Simulation summary

| Formula | Symmetry | Method | Result | measured |
|---|---|---|---|---|
| TiIr6Rh | Fm-3m | GGA-PBEsol | atomic volume 14.0 Å³ per atom | - |
| rhombohedral Au1 In1 La1 Pt1 | R3m, No. 160 | GGA-PBEsol | c13 65.87 GPa; c33 96.07 GPa; c44 32.46 GPa; direction-averaged Drude plasma frequency 5.286 eV; ab-plane unscreened plasma frequency 5.849 eV; intraband plasma energy for polarisation parallel to the c axis 3.925 eV | - |
| tetragonal Pt1 V1 | P4/mmm, No. 123 | OFR2 | atomic volume 13.9 Å³ per atom | volume = 14.08 Å³/atom (diffraction) |
| tetragonal Hf2 N2 S1 | I4/mmm, No. 139 | PET-OMAD-S (machine-learned potential) | frequency of the lowest Γ-point optical mode (negative values denote imaginary frequencies) 38.66 1/cm | - |